DFT results

## hexagonal AlB5P6 (P-62m, No. 189)
DFT-r2SCAN results
remark: doubtful
density of states within about 0.4 eV of the Fermi level: 0.046 states/eV per atom

## monoclinic Ge7Se6Te (C2/m, No. 12)
DFT-r2SCAN results
shortest distance from Se to its first shell of neighbours: 2.726 Å

## trigonal ordered InTe0.125S0.375Se0.5 (P3m1, No. 156), ε_[1-100] = -1%, uniaxial
SevenNet-0+D3(BJ) (machine-learned potential) results
energy relative to the unstrained cell: 0.400 meV/atom
uniaxial stress, positive in tension: -0.448 GPa

## rock-salt ZnO (Fm-3m), -0.5% biaxial strain in the (001) plane
r2SCAN+D3(BJ)-ATM results
calculated band gap: 1.59 eV
experimental value: unstrained ZnO (wurtzite): band gap = 3.44 eV (direct, T up to about 10 K)

## cubic hafnium(IV) nitride
WC results
calculated band gap: 1.03 eV
experimental value: band gap = 2.05 eV (soft X-ray absorption and emission spectroscopy)

## monoclinic PbGeSSe (Pm, No. 6), (001)-plane biaxial strain: +2.4%, cell clamped out of plane
PBE0 results
calculated smallest direct gap: 1.962 eV

## cubic Li-Co-Sn compound LiCo2Sn (Fm-3m, No. 225)
MACE-MPA-0 (machine-learned potential) results
shear modulus (Hill average): 52.13 GPa
Young's modulus (Hill average): 133.7 GPa
elastic constant C11: 135.6 GPa
elastic constant C12: 86.01 GPa
elastic constant C44: 85.29 GPa
Poisson's ratio (Hill average): 0.283

## monoclinic BiSbTe3 (P2/m, No. 10)
PBE+D3(BJ) results
lattice constant a: 7.488 Å
lattice constant b: 4.307 Å
lattice constant c: 10.47 Å
density: 7.209 g/cm³
mean distance to the nearest neighbour: 3.041 Å
β of the conventional cell: 103.3 °

## WZrS2Te2 (Pm)
PBE+D3(BJ) results
density of states within about 0.4 eV of the Fermi level: 0.320 states/eV per atom

## orthorhombic Co2BaCN (Fmmm, No. 69), under biaxial strain of +3% in the (001) plane
DFT-PBEsol results
volume: 17.2 Å³ per atom

## WHfS2Se2 (P-6m2)
PBE+D3(BJ) results
volume: 20.5 Å³ per atom

## orthorhombic Fe-Pd compound Fe7Pd (Cmmm, No. 65), ε_[100] = -1%, uniaxial
DFT-PBE results
volume: 12.2 Å³ per atom

## trigonal MoSSe (P-3m1, No. 164), +4.5% strain along the [0001] axis, no transverse cell relaxation
PBE+D3(BJ) results
remark: without LO-TO splitting
highest zone-center phonon: 436 cm⁻¹
experimental value: MoSSe (P3m1): highest zone-centre phonon = 442 cm⁻¹ (film, 1 layer, 10 K, Raman)

## hexagonal lithium arsenide (Li3As) (P63/mmc, No. 194)
PET-OMat-S (machine-learned potential) results
bulk modulus: 35 GPa

## cubic potassium tin sulfide (K4SnS4) (P-43m, No. 215), under biaxial strain of -0.75% in the (001) plane
DFT-PBE results
volume: 31.3 Å³ per atom

## monoclinic NiPt3Ge2Si2 (Pm, No. 6), under biaxial strain of -3% in the (001) plane
PET-OMat-S (machine-learned potential) results
energy relative to the unstrained cell: 20.27 meV/atom
mean in-plane stress, positive in tension: -7.138 GPa